According to PET-OMat-S (machine-learned potential), Cd4Zn4Te7Se (space group P3m1, trigonal) has a K0 of 39 GPa.
Experiment gives Si (Cmcm) a bulk modulus of 91 GPa (powder, synchrotron X-ray diffraction in a diamond anvil cell). At the SCC-DFTB (tight binding) level, open-framework elemental silicon (Si24) shows a K0 of 85 GPa.
At the SevenNet-0 (machine-learned potential) level, HfTi2Nb3N6 (space group C2/m) shows a K0 of 268 GPa.
As measured, ZnSe (zincblende, F-43m) has a bulk modulus of 62 GPa (ultrasonic). According to PBE+D3(BJ), zinc monoselenide (space group P6_222, hexagonal) has a K0 of 70 GPa.
In the lab, unstrained AlAs (F-43m) shows a bulk modulus of 74 GPa (X-ray diffraction in a diamond anvil cell). According to GFN1-xTB (tight binding), wurtzite aluminium arsenide (in the GaAs lattice) has a K0 of 33 GPa.
According to DFT-PBEsol, zinc-blende SiGe (space group F-43m) has a K0 of 81 GPa.
In experiments on BaF2 (Fm-3m), the bulk modulus is 58.1 GPa (298 K, ultrasonic pulse superposition). According to DFT-PBEsol, fluorite-type barium difluoride has a K0 of 63 GPa.
According to PET-OMat-S+D3(BJ) (machine-learned potential), ZrSiC2 (space group P63mc) has a K0 of 159 GPa.
At the PET-OMat-S (machine-learned potential) level, CdZn3O4 (space group P-4m2, tetragonal) shows a K0 of 118 GPa.
Experiment gives TiC (Fm-3m) a bulk modulus of 242 GPa (rock-salt). At the DFT-PBE level, rock-salt titanium(IV) carbide (space group Fm-3m, cubic) shows a K0 of 252 GPa.
According to SevenNet-l3i5 (machine-learned potential), La4BiSb (space group Cmmm, orthorhombic) has a K0 of 51 GPa.
At the DFT-PBEsol level, Mg3CdSnSiO8 (space group R3m) shows a K0 of 153 GPa.
Measurements on Mo (Im-3m) find a bulk modulus of 273 GPa (bcc, 298 K). According to DFT-r2SCAN, molybdenum (space group Im-3m, cubic) has a K0 of 273 GPa.
According to MACE-MPA-0 (machine-learned potential), LaYAlScO6 (space group R3, rhombohedral) has a K0 of 122 GPa.
Measurements on CdO (Fm-3m) find a bulk modulus of 140 GPa. At the MACE-MPA-0+D3(BJ) (machine-learned potential) level, CdO (space group P42/mnm) shows a K0 of 84 GPa.
Measurements on Ge (P43212) find a bulk modulus of 76 GPa (Ge-III, st12, pressure derivative fixed at 5, compression). At the GFN1-xTB (tight binding) level, germanium (space group P4_32_12, tetragonal) shows a K0 of 59 GPa.
At the Stillinger-Weber (force field) level, ZnHgSeTe (space group P3m1, trigonal) shows a K0 of 53 GPa.
As measured, InAs (Fm-3m) has a bulk modulus of 40.6 GPa (rock-salt, high-pressure phase, extrapolated to zero pressure, EDXD). According to DFT-r2SCAN, rock-salt InAs (space group Fm-3m) has a K0 of 72 GPa.
At the PW91 level, Al4PAs3 (space group Cm) shows a K0 of 72 GPa.
At the DFT-PBE level, Ca2As (space group I4/mmm) shows a K0 of 39 GPa.
At the DFT (LDA) level, LiIrIn2 (space group Fm-3m, cubic) shows a K0 of 128 GPa.
At the MACE-MPA-0 (machine-learned potential) level, SrIn2SbP (space group P6_3mc, hexagonal) shows a K0 of 39 GPa.
At the SevenNet-0 (machine-learned potential) level, Sr2TeO5 (space group C2/c) shows a K0 of 89 GPa.
According to DFT-PBEsol, In3PAs2 (space group I-4m2, tetragonal) has a K0 of 59 GPa.